First-principles data

- ZrSnS$_{4}$, two-dimensional (2D) nanosheet, in the unit cell of ZrSnSe$_{4}$: PBEsol theoretical band gap 0.34 eV
- MgZnO$_{2}$ [P3m1], ε_[0001] = -1%, uniaxial: HSE06@PBE theoretical band gap 3.42 eV; vs measured: MgZnO2 (alloy, P63mc): band gap 4.5 eV (film)
- tetragonal rutile tin(IV) oxide: revPBE theoretical band gap 1.03 eV; vs measured: band gap 3.6 eV (tetragonal)
- WMoO$_{6}$ [P4/nmm]: PBEsol theoretical band gap 0.17 eV
- CaTiO$_{3}$ (calcium titanium trioxide) [P4mm]: GW (G0W0@PBE) theoretical band gap 4.00 eV; vs measured: CaTiO3 (Pnma): band gap 3.62 eV
- MgGeO$_{2}$ [P3m1]: HSE06@PBE theoretical band gap 1.72 eV
- CuCrS2 [R3m]: HSE06 theoretical band gap 1.11 eV; vs measured: CuCrS2 (R3m): band gap 0.83 eV (nanostructure, UV-vis-NIR absorption)
- Pb$_{3}$Zr$_{2}$TiO$_{9}$ [Pm]: PBE theoretical band gap 2.56 eV
- MgSnCd2Se4 [C2/m], at 12 GPa: PBEsol theoretical band gap 0.00 eV
- wurtzite MgTe [P63mc], -2.4% biaxial strain in the (0001) plane: HSEsol theoretical band gap 3.14 eV; vs measured: unstrained MgTe (β, wurtzite, P63mc): band gap 3.49 eV (direct)
- CsCl-type CsBr [Pm-3m]: WC theoretical band gap 4.68 eV; vs measured: band gap 7.3 eV
- MoSeTe [R3m], (0001)-plane biaxial strain: +2%: LDA theoretical band gap 0.43 eV